Simulation summary

At the DFT (LDA) level, the (10-10) surface of Sn3SeTe2 in P-3m1 (11.3 Å film) shows an ionization potential of 4.5 eV. At the GFN1-xTB (tight binding) level, Ga$_2$Al$_5$PAs$_6$ in No. 8 shows a v$_t$ (polycrystal) of 2.734 km/s and a Debye temperature from elastic constants of 323.4 K. According to PBE0@PBE, the (0001) surface of K3P in P63/mmc (9.7 Å film) has an ionization potential of 2.9 eV. According to DFT (r2SCAN), substitutional vanadium on the Ti site (site 1 of 2) in BaSrTi$_2$O$_6$ (BST 50/50) in No. 160 (1 of 8 replaced) (remark: doubtful) has a total spin moment per cell of 1 μ_B and a maximum site-projected spin moment of 0.690 μ_B. At the DFT-PBE level, the (100) surface of Ta$_2$AsP in No. 44 (t$_{film}$ = 6.8 Å) shows a specific surface energy of 2.3 J/m2. Experiment gives bulk YTaO4 (C2/c) an optical gap of 5.0 eV (single crystal, absorption edge from Tauc plots of polarized transmittance). According to BLYP, the (010) surface of M'-yttrium orthotantalate (t$_{film}$ = 5.4 Å) has a calculated smallest direct gap of 4.689 eV. At the PBE+D3(BJ) level, a nanosheet of InGaSSe in No. 160 (1-layer) (remark: doubtful) shows an ionization potential of 5.9 eV. According to DFT-PBE, neutral Ta on the Si site (site 1 of 3) in TaSi$_3$C$_4$ in No. 156 (32-atom host supercell) has an average DOS within approximately ±0.4 eV of the Fermi level of 0.230 states/eV per atom. In experiments on TiSi2 (Fddd), the work function is 3.95 eV. At the DFT-PBE level, the (001) surface of C49 titanium disilicide (t$_{film}$ = 5.4 Å) shows a work function Φ of 4.4 eV. According to revTPSS, Sr$_4$Ca$_4$Sn$_3$Ge in No. 6 has an effective mass of electrons of 0.22 m_0. According to PBE+D3(BJ), the point defect As_{S} (next to 3 V) in ScVS2Se2 in #156 (1 in 8) has an average DOS within approximately ±0.4 eV of the Fermi level of 0.520 states/eV per atom. According to HSE06@PBE, Cs$_3$SbAsI$_9$ in No. 156 has a calculated electronic band gap of 2.0 eV.